MgCu2SiS4 (Pmn21), +0.5% biaxial strain in the (001) plane / GGA-PBEsol / cell volume per atom 18.4 Å³/atom [expt.: unstrained MgCu2SiS4 (Pmn21): volume 18.83 Å³/atom (293 K, diffraction)]